Simulation summary

- Li2Si [No. 166]: DFT (PBEsol) a-axis lattice constant 4.333 Å, length of lattice vector c 18.43 Å
- RbLuO2 [No. 166], substitutional hafnium impurity at the lutetium site, 25% Hf-doped: r2SCAN meta-GGA a-axis lattice constant 3.375 Å, length of lattice vector c 19.49 Å, mean dopant-site bond length (CN = 6) 2.145 Å, per-atom volume change ΔV/V_0 -2.041 %
- ordered GaP0.5As0.5 [No. 156]: DFT (PBEsol) a-axis lattice constant 3.909 Å, length of lattice vector c 6.447 Å, ρ 4.776 g/cc, mean nearest-neighbour (NN) spacing 2.382 Å, minimum interatomic distance 2.364 Å
- ordered Ge1.5Si1.5N4 [No. 174], substitutional carbon impurity at the nitrogen site (next to 3 Ge), 1/16 substitution: DFT (PBEsol) a-axis lattice constant 7.918 Å, length of lattice vector c 2.998 Å, mean dopant-site bond length (CN = 3) 1.899 Å, per-atom volume change ΔV/V_0 1.116 %
- NbFe6Ge6 [No. 191]: DFT (PBE) a-axis lattice constant 5.024 Å, length of lattice vector c 8.088 Å, ρ 8.113 g/cc, mean nearest-neighbour (NN) spacing 2.523 Å, minimum interatomic distance 2.482 Å [experiment: a = 5.013, c = 8.019 Å (300 K, powder neutron diffraction)]
- InGaPAs [P3m1]: DFT (PBEsol) a-axis lattice constant 4.057 Å, length of lattice vector c 13.48 Å
- CaBi2 [Cmcm]: DFT (PBEsol) a-axis lattice constant 4.723 Å, unit-cell edge length b 16.84 Å, length of lattice vector c 4.507 Å, ρ 8.489 g/cc, mean nearest-neighbour (NN) spacing 3.252 Å, minimum interatomic distance 3.176 Å [experiment: a = 4.697, b = 17.069, c = 4.613 Å (diffraction, on the paper's own axes)]
- ordered Ge0.5Si2.5N4 [No. 82], substitutional bismuth impurity at the silicon site (site 2 of 2), 1/10 substitution: DFT-LDA a-axis lattice constant 6.560 Å, length of lattice vector c 6.710 Å, mean dopant-site bond length (CN = 4) 2.176 Å, per-atom volume change ΔV/V_0 5.947 %
- ScGaO3 [No. 148]: DFT (PBE) a-axis lattice constant 5.220 Å, length of lattice vector c 14.01 Å
- fcc Ru, substitutional nickel, 1/27 substitution: DFT (PBEsol) a-axis lattice constant 3.760 Å, mean dopant-site bond length (CN = 12) 2.664 Å, per-atom volume change ΔV/V_0 -0.679 %
- ordered CdS0.5Se0.5 [No. 156], substitutional arsenic impurity at the selenium site (site 2 of 4), 8.33% As-doped: DFT (PBE) a-axis lattice constant 4.280 Å, length of lattice vector c 28.14 Å, mean dopant-site bond length (CN = 4) 2.624 Å, per-atom volume change ΔV/V_0 -0.086 %
- monoclinic HfO2: r2SCAN meta-GGA a-axis lattice constant 5.114 Å, unit-cell edge length b 5.181 Å, length of lattice vector c 5.296 Å, ρ 10.10 g/cc, mean nearest-neighbour (NN) spacing 2.074 Å, lattice angle β of the conventional cell 99.47 ° [experiment: a = 5.116, b = 5.172, c = 5.295 Å (on the paper's own axes), density 10.108 g/cm³ (monoclinic, baddeleyite type, 298 K, X-ray density)]
- TaMoN2 [No. 194], substitutional oxygen impurity at the nitrogen site, 1/16 substitution: DFT (PBE) a-axis lattice constant 2.907 Å, length of lattice vector c 11.53 Å, mean dopant-site bond length (CN = 6) 2.283 Å, per-atom volume change ΔV/V_0 0.380 %
- EuZn2Ge2 [No. 129]: DFT (PBE) a-axis lattice constant 4.346 Å, length of lattice vector c 10.61 Å [experiment: a = 4.309, c = 10.793 Å (single crystal, single-crystal X-ray diffraction)]
- FePtNi2 [No. 74]: DFT (PBEsol) a-axis lattice constant 5.240 Å, unit-cell edge length b 7.174 Å, length of lattice vector c 5.119 Å, ρ 12.71 g/cc, mean nearest-neighbour (NN) spacing 2.559 Å, minimum interatomic distance 2.559 Å
- Sr2TlAsI2 [No. 187], substitutional cadmium impurity at the thallium site, at a (0001) biaxial strain of +0.75% (ordered structure's axes), site fraction 1/4: DFT (PBE) a-axis lattice constant 4.601 Å, length of lattice vector c 13.07 Å, mean dopant-site bond length (CN = 6) 3.736 Å, per-atom volume change ΔV/V_0 1.264 %
- InGa2As2Sb [No. 8], substitutional germanium impurity at the gallium site, at a (001) biaxial strain of -1% (ordered structure's axes), site fraction 1/10: DFT (PBEsol) a-axis lattice constant 7.327 Å, unit-cell edge length b 12.54 Å, length of lattice vector c 4.149 Å, mean dopant-site bond length (CN = 4) 2.539 Å, per-atom volume change ΔV/V_0 0.427 %
- Ag2O [No. 134], substitutional nitrogen impurity at the oxygen site, -1.6% biaxial strain in the (001) plane, 1/8 doping: DFT (PBE) a-axis lattice constant 4.739 Å, length of lattice vector c 4.891 Å, mean dopant-site bond length (CN = 4) 2.015 Å, per-atom volume change ΔV/V_0 -1.086 %
- Pd6GeSi2 [No. 143]: DFT (PBE) a-axis lattice constant 6.638 Å, length of lattice vector c 3.482 Å
- ZnSiH6 [No. 74], substitutional fluorine impurity at the hydrogen site (next to 1 Si), 1/24 substitution: DFT (PBE) a-axis lattice constant 6.346 Å, unit-cell edge length b 6.431 Å, length of lattice vector c 9.465 Å, mean nearest-neighbor distance d_NN of the dopant site 1.726 Å, per-atom volume change ΔV/V_0 1.057 %
- SrSO3 [No. 11], substitutional selenium impurity at the sulfur site, 1/6 substitution: DFT (PBEsol) a-axis lattice constant 4.413 Å, unit-cell edge length b 5.279 Å, length of lattice vector c 6.304 Å, mean dopant-site bond length (CN = 3) 1.709 Å, per-atom volume change ΔV/V_0 1.414 %
- ordered Ba0.5Sr0.5In2As2 [No. 164]: DFT (PBE) a-axis lattice constant 4.346 Å, length of lattice vector c 18.57 Å
- NiCuAl [No. 44]: DFT (PBE) a-axis lattice constant 2.747 Å, unit-cell edge length b 3.302 Å, length of lattice vector c 8.066 Å
- rutile-type IrO2, substitutional chromium impurity at the iridium site, 1/8 substitution: DFT (PBEsol) a-axis lattice constant 4.477 Å, length of lattice vector c 3.133 Å, mean dopant-site bond length (CN = 6) 1.927 Å, per-atom volume change ΔV/V_0 -1.344 %
- MoTe4Br [P-1], Cl substituting for Te (site 3 of 4), 1 in 16: PBE+D3(BJ) a-axis lattice constant 6.668 Å, unit-cell edge length b 7.725 Å, length of lattice vector c 7.677 Å, mean dopant-site bond length (CN = 3) 2.760 Å, per-atom volume change ΔV/V_0 -0.988 %
- TiNbAl6 [C2/m]: DFT (PBEsol) a-axis lattice constant 9.391 Å, unit-cell edge length b 3.815 Å, length of lattice vector c 7.637 Å
- NbMo2CrN4 [P-6m2], Fe substituting for Cr, 1 in 4: DFT (PBEsol) a-axis lattice constant 2.830 Å, length of lattice vector c 11.06 Å, mean dopant-site bond length (CN = 6) 2.103 Å, per-atom volume change ΔV/V_0 0.802 %
- Ti3TaSi8 [No. 21], substitutional hafnium impurity at the titanium site (site 2 of 2), 1/6 substitution: DFT (PBE) a-axis lattice constant 8.336 Å, unit-cell edge length b 8.633 Å, length of lattice vector c 4.853 Å, mean dopant-site bond length (CN = 10) 2.743 Å, per-atom volume change ΔV/V_0 1.898 %
- GeBi2Te4 [No. 166]: rev-vdW-DF2 a-axis lattice constant 4.361 Å, length of lattice vector c 41.34 Å, ρ 7.324 g/cc, mean nearest-neighbour (NN) spacing 3.048 Å, average interlayer distance d 13.78 Å [experiment: a = 4.324, c = 41.38 Å (hexagonal), density 7.54 g/cm³ (hexagonal, experimental density)]
- HfSn3S2Se6 [P3m1], As substituting for Se (site 3 of 6), 1 in 18: PBE+D3(BJ) a-axis lattice constant 3.772 Å, length of lattice vector c 23.55 Å, mean dopant-site bond length (CN = 3) 2.690 Å, per-atom volume change ΔV/V_0 -1.558 %
- NiAs-type ScTe, substitutional sulfur impurity at the tellurium site, 25% S-doped, under +1% (0001) epitaxial strain: DFT (PBEsol) a-axis lattice constant 4.083 Å, length of lattice vector c 6.589 Å, mean dopant-site bond length (CN = 6) 2.764 Å, per-atom volume change ΔV/V_0 -3.959 %
- GaS, Sb substituting for S in a sheet, 1 in 18: DFT (PBE) a-axis lattice constant 3.692 Å, out-of-plane distance between the outermost atoms 5.037 Å, mean dopant-site bond length (CN = 3) 2.587 Å, relative change in area per atom 2.582 %